- C4H12Cl2CuN20 [No. 104]: HSE06+D3(BJ) calculated energy gap 3.69 eV
- CH3N3O2Se [No. 2], at 8 GPa: DSH calculated energy gap 6.46 eV
- TiIrGa [No. 194]: DFT (LDA) calculated energy gap 0.00 eV
- AuIn3Sb2Te2 [No. 115]: B3LYP calculated energy gap 0.48 eV
- AgAlSe2 (silver aluminium selenide) [No. 33]: DD-RSH-CAM calculated energy gap 3.00 eV; vs observed: AgAlSe2 (I-42d): band gap 2.7 eV (powder, diffuse reflectance)
- SrMg5 [No. 191]: HSE12s calculated energy gap 0.00 eV
- Pb3CdSe4 [No. 38], at 4 GPa: rev-vdW-DF2 calculated energy gap 0.21 eV
- Rh2CoAs [No. 139]: DFT-HSE06 calculated energy gap 0.00 eV
- In2Al5As6Sb [No. 160], +1.5% uniaxial strain along [1-100]: DFT-HSE06 calculated energy gap 0.30 eV
- Ni2In3 [No. 164], -2.4% uniaxial strain along [0001]: DFT-HSE06 calculated energy gap 0.00 eV
- ordered Zn0.25Cd0.75Te0.25Se0.75 [No. 160]: GLLB-SC calculated energy gap 1.31 eV
- ordered Cd0.6Zn0.4Se0.6Te0.4 [No. 8]: PBE0 calculated energy gap 1.93 eV